Simulation summary

Compound & Symmetry & Case & Theory & Calculated band gap [eV] & experimental value \\
\hline
orthorhombic rhodium pernitride (RhN2) & Pnnm, no. 58 & - & PBEsol & 0.0 & - \\
tetragonal Pd3NiAu2 & P4/mmm, no. 123 & spins alternating (001) planes & PBEsol+SOC & 0.0 & - \\
tetragonal NiAlSn & I4mm, no. 107 & - & HSE06 & 0.0 & - \\
monoclinic C8H7SbTe2 & P2_1, no. 4 & -1.5% biaxial strain in the (001) plane & HSE06+D3(BJ) & 1.0 & - \\
monoclinic TaNb2MoC4 & Cm, no. 8 & - & r2SCAN & 0.0 & - \\
CuAu-ordered copper indium sulfide & P-4m2, no. 115 & +0.8% biaxial strain in the (001) plane & HSE06 & 1.2 & unstrained CuInS2 (chalcopyrite, I-42d): band gap 1.5 eV (298 K) \\
ScCl3 & Pmmn & on the lattice of YCl3 & HSE06+D3 & 4.3 & - \\
monoclinic Ag3SbO4 & C2/c, no. 15 & - & HSE06 & 0.8 & - \\
orthorhombic potassium peroxide (KO) & Cmce, no. 64 & - & PBEsol & 2.5 & - \\
cubic Mg6BiSbN & F-43m, no. 216 & +3% biaxial strain in the (001) plane, other dimensions held & HSE06 & 0.0 & - \\
rhombohedral ordered In0.5Ga0.5N & R-3m, no. 166 & - & r²SCAN0 & 3.0 & In0.5Ga0.5N (alloy, wurtzite, P63mc): band gap 1.75 eV (film, 295 K, optical absorption) \\
orthorhombic ScSF & Pmmn, no. 59 & - & r²SCAN+D3(BJ) & 2.0 & - \\
monoclinic C7H8N4S & P2_1, no. 4 & -3% biaxial strain in the (001) plane, other dimensions held & HSE06+D3 & 3.6 & - \\
rhombohedral Bi3SbTe6 & R-3m, no. 166 & at 6 GPa & HSE06 & 0.4 & - \\
trigonal In2AlPAs2 & P3m1, no. 156 & at 3 GPa & LAK & 1.6 & - \\
HfWN2 & P-6 & -0.8% biaxial strain in the (10-10) plane & LDA & 0.0 & - \\
hexagonal SrAl2HfO6 & P-6m2, no. 187 & - & LDA & 0.0 & - \\
tetragonal magnesium oxide (MgO) & I4/m, no. 87 & - & r2SCAN & 3.9 & MgO (rocksalt, Fm-3m): band gap 7.5 eV (approximate value) \\
tetragonal SrNi2P2 & I4/mmm, no. 139 & -1.2% biaxial strain in the (110) plane & HSE06 & 0.0 & unstrained SrNi2P2 (phase not stated): band gap 0 eV (a metal, no gap) \\
tetragonal KLaTi2O6 & P4/mmm, no. 123 & - & PBEsol & 1.8 & - \\
rhombohedral hexabromodisilane (SiBr3) & R-3, no. 148 & on the lattice of SiI3 & rev-vdW-DF2 & 3.8 & - \\
Rn & Im-3m & at 6 GPa & B1WC & 5.5 & - \\
NiB4 & R-3m & +1.6% biaxial strain in the (0001) plane, other dimensions held & HSE06 & 0.0 & - \\
monoclinic antimony(III) oxide (Sb2O3) & P2_1/m, no. 11 & - & MN12-SX & 3.9 & Sb2O3 (senarmontite, Fd-3m): band gap 4.2 eV \\
tetragonal Cs2FeBrF6 & I4/mmm, no. 139 & -1.2% uniaxial strain along [110] & rMS-RPBEl & 0.4 & - \\
Cs2TlBiCl6 & Fm-3m & - & HSE06 & 2.9 & - \\
tetragonal Ti2FePd9 & P4/mmm, no. 123 & +1.5% shear strain between [001] and [100] & HSE06 & 0.0 & - \\
rhombohedral CaS2C2O6H6 & R-3, no. 148 & - & r²SCAN+D3(BJ) & 5.6 & - \\
orthorhombic inverse perovskite Sr3SiO & - & -2.4% biaxial strain in the (001) plane & HSE06 & 0.7 & Sr3SiO (Pnma): optical gap 0.84 eV (from a Tauc plot for a direct gap, at room temperature, by diffuse reflectance, on a pressed powder) \\
orthorhombic MgZn5S6 & C222, no. 21 & - & PBEsol & 2.2 & - \\
rhombohedral ordered Sc0.4In0.4Al0.2N & R-3m, no. 166 & R-3m order with 25% unlike pairs & HSE06 & 2.9 & - \\
rhombohedral BaLa2Co & R-3m, no. 166 & - & vdW-DF-cx & 0.0 & - \\